We ran DFT (PBEsol) on a (0001)-oriented slab of Fe₃Co₂ (~8 Å slab cut parallel to {111} of the cubic parent structure, with Pt occupying the outermost Co sites) and found that its calculated band gap is 0.0 eV.
When the (010) surface of AuLiTe4 (space group P2/c) (4.4 Å film) is calculated with DFT (PBEsol), the electron affinity is 4.2 eV.
When CrB-type vanadium monoboride(001) surface (space group Cmcm) (d_slab = 4.5 Å) is calculated with r2SCAN meta-GGA, the work function is 4.2 eV.
We ran DFT (PBEsol) on antimony on the niobium site (site 2 of 2) in ordered Ta₀.₂₅Nb₀.₇₅C (space group P-6m2) (site fraction 1/12) and found that its lattice constant a is 3.685 Å, its lattice constant c is 8.887 Å, its mean distance from the doped site to its 5 nearest neighbours is 2.195 Å and its change in volume per atom is 1.248 %.
When GeSc₂Te₄(100) surface (space group I-4m2) (d_slab = 5.9 Å) is calculated with DFT-LDA, the calculated smallest direct gap is 1.191 eV.
When Al₃Ni(111) surface (space group Pm-3m) (d_slab = 11.1 Å) is calculated with r²SCAN+rVV10, the density of states within about 0.2 eV of the Fermi level is 0.353 states/eV per atom.
We ran DFT (PBEsol) on V substituting for Ti (site 2 of 2) in BaSr2Ti3O9 (space group P-3m1) (1 in 6) (remark: doubtful) and found that its substitution energy is 2.1 eV.
When HfVO₄(110) surface (space group I4₁md) (d_slab = 4.7 Å) is calculated with DFT (PBE), the surface energy is 0.8 J/m².
We ran DFT (PBE) on O substituting for N in Hf3CN2 (space group P-3m1) (1 in 8) and found that its density of states within about 0.4 eV of the Fermi level is 0.263 states/eV per atom.
We ran DFT (PBEsol) on molybdenum on the iron site in cubic Laves phase ZrFe₂ (site fraction 1/16) and found that its lattice constant a is 6.956 Å, its mean distance from the doped site to its 6 nearest neighbours is 2.494 Å and its change in volume per atom is 1.545 %.
We ran PBE+D3(BJ) on a neutral S vacancy (site 1 of 2) in InS (space group R3m) (28-atom cell) and found that its mean outward shift of the defect site's first shell of neighbours is -0.280 Å and its largest shift of a host atom is 0.310 Å.
We ran r2SCAN meta-GGA on Mg₃As₂P₄ (space group P-43m) and found that its density of states within about 0.4 eV of the Fermi level is 0.267 states/eV per atom and its highest zone-centre vibration of the computed cell is 337.2 cm⁻¹.
We ran PBE0 on TiGe₂O₆ (space group C2) and found that its calculated band gap is 6.8 eV.
When selenium on the sulfur site in tetrapalladium sulfide (space group P-42₁c) (site fraction 1/8) is calculated with DFT (PBEsol), the density of states within about 0.4 eV of the Fermi level is 0.568 states/eV per atom.
When CaLaCd₂(110) surface (space group Fm-3m) (d_slab = 5.4 Å) is calculated with DFT (PBEsol), the calculated band gap is 0.0 eV.
When 2H-aluminum phosphide is calculated with HSE06 hybrid DFT, the calculated widest gap near the Fermi level is 2.765 eV and the calculated gap between filled and empty levels is 2.765 eV. In the lab, AlP (F-43m) shows a band gap of 2.5 eV (4 K, excitonic edge of the indirect gap).
When SnSi₂ (space group C2/m) is calculated with DFT (PBE), the lattice constant a is 13.63 Å, the lattice constant b is 4.136 Å, the lattice constant c is 5.871 Å, the density is 3.876 g/cm³, the mean distance to the nearest neighbour is 2.444 Å and the β of the conventional cell is 115.1 °.
When ordered Si₁.₅Ge₀.₅C(010) surface (space group Cc) (d_slab = 5.1 Å) is calculated with MS2, the work function is 5.2 eV.
When Mg2Cd2TeSe3 (space group C2) is calculated with PET-OMat-S (machine-learned potential), the formation energy is -0.9 eV per atom.
When fluorine on the oxygen site (next to 1 Ti) in BaPbTi₂O₆ (space group I4mm) (site fraction 1/18) is calculated with r2SCAN meta-GGA (remark: doubtful: it includes the strain energy of another functional's geometry), the substitution energy is -0.6 eV.
When a neutral Bi-on-Se antisite (site 6 of 6) in a sheet of Bi3SbSe6 (20-atom cell) is calculated with DFT-LDA, the height between the outermost atoms is 7.330 Å, the mean outward shift of the defect site's first shell of neighbours is -0.039 Å and the largest shift of a host atom is 0.107 Å.
We ran revPBE+D3(BJ) on a neutral silicon vacancy defect in alpha-cristobalite silica (space group P4₁2₁2) (calculated in a cell of 24 atoms) and found that its net spin moment of the cell is 4 μB and its largest spin moment on one atom is 0.924 μB.
We ran r2SCAN meta-GGA on a two-dimensional structure of graphite (carbon) (space group P6₃/mmc) (3 layers thick) (remark: doubtful) and found that its work function is 4.4 eV. In experiments on C (graphene, P63/mmc), the work function is 4.6 eV (monolayer).
We ran HSE06 hybrid DFT on a (010) film of Zr3RuW2Si3 (about 12 Å thick ({10-10} on the underlying hexagonal axes), with Ti for the outermost Si) (remark: doubtful: this k-mesh is coarse for a metal) and found that its work function is 3.6 eV.
When ordered Ga₀.₂Al₀.₈P(11-20) surface (space group R3m) (d_slab = 5.8 Å) is calculated with SCAN, the electron affinity is 5.1 eV.
When MgCuAs(001) surface (space group P4/nmm) (d_slab = 19.0 Å) is calculated with DFT (PBE), the work function is 3.3 eV.
When Ge₅Si(010) surface (space group Imm2) (H-terminated 6.1 Å slab) is calculated with optB88-vdW, the calculated band gap is 1.3 eV.
When ordered Si₀.₅Ge₀.₅S₂O₆ (space group P-1) is calculated with DFT (PBE), the mean electron effective mass is 0.93 electron masses.
When ScBiGa2O6 (space group R3) is calculated with DFT (PBEsol), the mean electronic relative permittivity is 5.587, the long-wavelength refractive index (mean over directions) is 2.364 and the birefringence (extraordinary less ordinary index) is -0.048.
We ran DFT (PBE) on neutral germanium on the silicon site in Si₂GeO₆ (space group C2) (calculated in a cell of 36 atoms) and found that its mean outward shift of the defect site's first shell of neighbours is 0.120 Å and its largest shift of a host atom is 0.192 Å.
We ran PET-OMat-S (machine-learned potential) on a neutral nitrogen vacancy defect in wurtzite aluminum nitride (supercell of 36 atoms, under nitrogen-rich conditions) and found that its formation energy is 4.6 eV.
We ran DFT (PBEsol) on IrCoAl₂ (space group Fm-3m) and found that its density of states within about 0.2 eV of the Fermi level is 0.399 states/eV per atom and its mean Fermi velocity is 3.472 10⁵ m/s.